First-principles data

TaPt₂S₅Te (Cm, No. 8) was studied in r²SCAN+D3(BJ) (remark: doubtful: two programs disagree under rVV10), where its lattice constant a equals 13.23 Å. Within r2SCAN, ScAl₂N₃ (P3m1, No. 156) (P = 16 GPa) is found to have a lattice constant a of 3.110 Å, a lattice constant c of 7.793 Å, a density of 3.586 g/cm³, a mean distance to the nearest neighbour of 1.877 Å, a shortest distance from N to its first shell of neighbours of 1.841 Å and a longest distance from N to its first shell of neighbours of 2.089 Å. Within PBEsol, Ta2CoRh3 (P-1) is found to have a lattice constant a of 3.840 Å, a lattice constant b of 4.709 Å, a lattice constant c of 5.355 Å, a density of 14.16 g/cm³, a mean distance to the nearest neighbour of 2.615 Å and a mean distance from Rh to its 12 nearest neighbours of 2.726 Å. HfRhNiSn (F4̄3m, No. 216) was studied in PBEsol, where its lattice constant a equals 6.330 Å, its density equals 12.01 g/cm³ and its mean distance to the nearest neighbour equals 2.741 Å. hexagonal La2O3 (P-3m1) (+0.75% uniaxial strain along [1-100]) was studied in r2SCAN, where its lattice constant a equals 3.953 Å, its lattice constant c equals 6.116 Å, its density equals 6.577 g/cm³, its mean distance to the nearest neighbour equals 2.437 Å, its shortest distance from O to its first shell of neighbours equals 2.368 Å and its longest distance from O to its first shell of neighbours equals 2.759 Å. Measurements on unstrained La2O3 (hexagonal, P-3m1) find a = 3.937, c = 6.13 Å and a density of 6.51 g/cm³ (X-ray). VW (Pm3̄m, No. 221) was studied in r2SCAN, where its lattice constant a equals 3.065 Å, its density equals 13.54 g/cm³, its mean distance to the nearest neighbour equals 2.655 Å and its mean distance from W to its 8 nearest neighbours equals 2.655 Å. Within r2SCAN, TiNiAl4 (Amm2) is found to have a lattice constant a of 3.834 Å, a lattice constant b of 3.925 Å, a lattice constant c of 11.50 Å, a density of 4.117 g/cm³ and a mean distance to the nearest neighbour of 2.581 Å. Within r2SCAN, marcasite FeS2 (Pnnm) (-0.75% biaxial strain in the (001) plane) is found to have a lattice constant a of 4.395 Å, a lattice constant b of 5.361 Å, a lattice constant c of 3.392 Å, a density of 4.986 g/cm³, a mean distance to the nearest neighbour of 2.200 Å and a shortest distance from S to its first shell of neighbours of 2.193 Å. When FeS2 (marcasite, Pnnm) is measured, a = 4.447, b = 5.429, c = 3.385 Å (single crystal, 160 K, Pnnm setting, single-crystal X-ray diffraction, on the paper's own axes). When unstrained FeS2 (marcasite, Pnnm) is measured, the density is 4.89 g/cm³ (specific gravity). Within r²SCAN+rVV10, TiPtSSe₃ (P3m1, No. 156) is found to have a lattice constant a of 3.591 Å, a lattice constant c of 11.42 Å, a density of 6.668 g/cm³ and a mean distance to the nearest neighbour of 2.496 Å. monoclinic ZnWO₄ was studied in r2SCAN, where its lattice constant a equals 4.674 Å, its lattice constant b equals 5.725 Å, its lattice constant c equals 4.913 Å, its density equals 7.913 g/cm³, its mean distance to the nearest neighbour equals 1.868 Å and its β of the conventional cell equals 90.58 °. Experimentally, ZnWO4 (P2/c) has a = 4.684, b = 5.71, c = 4.922 Å (monoclinic wolframite, powder, diffraction, on the paper's own axes) and a density of 7.8 g/cm³ (experimental density). Within r²SCAN+rVV10, WMo2STe3Se2 (Cm) (+3% biaxial strain in the (001) plane) is found to have a lattice constant a of 18.07 Å, a lattice constant b of 3.497 Å, a lattice constant c of 7.080 Å, a density of 7.248 g/cm³, a mean distance to the nearest neighbour of 2.573 Å and a shortest distance from Mo to its first shell of neighbours of 2.434 Å. Within r2SCAN, Al4PAs3 (Amm2) (at 4 GPa) is found to have a lattice constant a of 3.918 Å, a lattice constant b of 7.835 Å, a lattice constant c of 11.08 Å, a density of 3.552 g/cm³, a mean distance to the nearest neighbour of 2.381 Å and a shortest distance from As to its first shell of neighbours of 2.402 Å. CaZrHf2O7 (C2) (+1% biaxial strain in the (001) plane) was studied in HSE06, where its lattice constant a equals 6.884 Å, its lattice constant b equals 9.361 Å, its lattice constant c equals 5.416 Å, its density equals 5.800 g/cm³, its mean distance to the nearest neighbour equals 2.004 Å and its shortest distance from O to its first shell of neighbours equals 1.950 Å. Within r2SCAN, SnSi₆C (P4̄2m, No. 111) is found to have a lattice constant a of 5.341 Å, a lattice constant c of 5.236 Å, a density of 3.327 g/cm³, a mean distance to the nearest neighbour of 2.167 Å, a shortest distance from Sn to its first shell of neighbours of 2.492 Å and a longest distance from Sn to its first shell of neighbours of 2.492 Å. Within PBEsol, CaAl₂Si₂ (P6₃/mmc, No. 194) is found to have a lattice constant a of 4.146 Å, a lattice constant c of 13.85 Å, a density of 2.419 g/cm³ and a mean distance to the nearest neighbour of 2.599 Å. Within r2SCAN, Au₄AgSn₃ (Pmm2, No. 25) is found to have a lattice constant a of 4.318 Å, a lattice constant b of 5.656 Å, a lattice constant c of 7.277 Å, a density of 11.70 g/cm³, a mean distance to the nearest neighbour of 2.812 Å and a shortest distance from Ag to its first shell of neighbours of 2.828 Å. Rb₂SCl₆ (Fm3̄m, No. 225) (under uniaxial strain of -0.5% in the [111] direction) was studied in r2SCAN, where its lattice constant a equals 9.942 Å, its density equals 2.810 g/cm³, its mean distance to the nearest neighbour equals 2.595 Å, its shortest distance from Rb to its first shell of neighbours equals 3.510 Å, its longest distance from Rb to its first shell of neighbours equals 3.525 Å and its mean transverse strain equals 0.106 %. HgP₂ (P6₃/mmc, No. 194) was studied in PBEsol, where its lattice constant a equals 3.253 Å, its lattice constant c equals 13.55 Å, its density equals 7.024 g/cm³ and its mean distance to the nearest neighbour equals 2.584 Å. Within r2SCAN, zincite (ZnO) is found to have a lattice constant a of 3.239 Å, a lattice constant c of 5.231 Å, a density of 5.688 g/cm³, a mean distance to the nearest neighbour of 1.975 Å, a shortest distance from O to its first shell of neighbours of 1.975 Å and a longest distance from O to its first shell of neighbours of 1.980 Å. In experiments on it, a = 3.249, c = 5.207 Å (wurtzite, 298 K, natural zincite) and the density is 5.7 g/cm³ (zincite). chalcopyrite CuAlSe₂ (I4̄2d, No. 122) (under uniaxial strain of +2.25% in the [110] direction) was studied in HSE06, where its lattice constant a equals 5.702 Å, its lattice constant c equals 10.89 Å, its density equals 4.660 g/cm³, its mean distance to the nearest neighbour equals 2.414 Å, its shortest distance from Se to its first shell of neighbours equals 2.402 Å and its longest distance from Se to its first shell of neighbours equals 2.468 Å. When unstrained CuAlSe2 (chalcopyrite, I-42d) is measured, a = 5.61, c = 10.92 Å (298 K) and the density is 4.7 g/cm³. V₂B₃ (Cmcm, No. 63) (under uniaxial strain of +2% in the [100] direction) was studied in r2SCAN, where its lattice constant a equals 3.082 Å, its lattice constant b equals 18.28 Å, its lattice constant c equals 2.959 Å, its density equals 5.351 g/cm³, its mean distance to the nearest neighbour equals 1.941 Å and its shortest distance from V to its first shell of neighbours equals 2.214 Å. In the lab, V2B3 (Cmcm) shows a = 3.06, b = 18.429, c = 2.984 Å (diffraction, on the paper's own axes). BaAuO₂ (P6₃/mmc, No. 194) was studied in r2SCAN, where its lattice constant a equals 4.224 Å, its lattice constant c equals 12.04 Å, its density equals 6.539 g/cm³, its mean distance to the nearest neighbour equals 2.102 Å, its shortest distance from Au to its first shell of neighbours equals 1.911 Å and its longest distance from Au to its first shell of neighbours equals 1.911 Å. V3Mo2 (R-3m) was studied in r2SCAN, where its lattice constant a equals 4.240 Å, its lattice constant c equals 13.60 Å, its density equals 8.109 g/cm³, its mean distance to the nearest neighbour equals 2.595 Å, its shortest distance from V to its first shell of neighbours equals 2.589 Å and its longest distance from V to its first shell of neighbours equals 3.052 Å. Within r²SCAN+D3(BJ), F (C2/m, No. 12) (P = 4.5 GPa) (remark: doubtful) is found to have a lattice constant a of 4.802 Å, a lattice constant b of 2.805 Å, a lattice constant c of 3.613 Å, a density of 2.850 g/cm³, a mean distance to the nearest neighbour of 1.397 Å and a shortest distance from F to its first shell of neighbours of 1.397 Å. Measurements on F2 (solid) at ambient pressure find a density of 1.9 g/cm³. Nb2CN (P63/mmc) was studied in r2SCAN, where its lattice constant a equals 3.122 Å, its lattice constant c equals 10.62 Å, its density equals 7.843 g/cm³ and its mean distance to the nearest neighbour equals 2.219 Å. chalcopyrite AgAlS₂ was studied in r2SCAN, where its lattice constant a equals 5.730 Å, its lattice constant c equals 10.35 Å, its density equals 3.891 g/cm³, its mean distance to the nearest neighbour equals 2.336 Å, its shortest distance from S to its first shell of neighbours equals 2.259 Å and its longest distance from S to its first shell of neighbours equals 2.566 Å. When it is measured, a = 5.707, c = 10.28 Å (chalcopyrite, 298 K) and the density is 3.94 g/cm³ (chalcopyrite). ZnNbF6 (P312) was studied in r2SCAN, where its lattice constant a equals 4.958 Å, its lattice constant c equals 4.796 Å, its density equals 4.428 g/cm³ and its mean distance to the nearest neighbour equals 1.990 Å. Zn₅Cu₄ (I4/mmm, No. 139) (P = 4 GPa) was studied in r2SCAN, where its lattice constant a equals 8.045 Å, its lattice constant c equals 3.410 Å, its density equals 8.744 g/cm³, its mean distance to the nearest neighbour equals 2.530 Å, its shortest distance from Cu to its first shell of neighbours equals 2.527 Å and its longest distance from Cu to its first shell of neighbours equals 2.687 Å. Within r2SCAN, SnSiGe2 (Pmm2) (-1.6% uniaxial strain along [100]) is found to have a lattice constant a of 4.049 Å, a lattice constant b of 4.139 Å, a lattice constant c of 5.892 Å, a density of 4.911 g/cm³, a mean distance to the nearest neighbour of 2.483 Å and a shortest distance from Si to its first shell of neighbours of 2.434 Å. Within HSE06, ordered In₀.₅Al₀.₅P₀.₂₅As₀.₇₅ (P3m1, No. 156) is found to have a lattice constant a of 4.121 Å, a lattice constant c of 13.55 Å, a density of 4.493 g/cm³, a mean distance to the nearest neighbour of 2.473 Å, a shortest distance from Al to its first shell of neighbours of 2.372 Å and a longest distance from Al to its first shell of neighbours of 2.502 Å. Mn₂OSe (Fdd2, No. 43) was studied in r2SCAN, where its lattice constant a equals 7.202 Å, its lattice constant b equals 7.316 Å, its lattice constant c equals 10.62 Å, its density equals 4.863 g/cm³ and its mean distance to the nearest neighbour equals 2.147 Å. Within r2SCAN, Li₂MgZrSe₄ (P2/m, No. 10) is found to have a lattice constant a of 6.684 Å, a lattice constant b of 3.869 Å, a lattice constant c of 6.759 Å, a density of 4.471 g/cm³, a mean distance to the nearest neighbour of 2.710 Å and a β of the conventional cell of 108.9 °.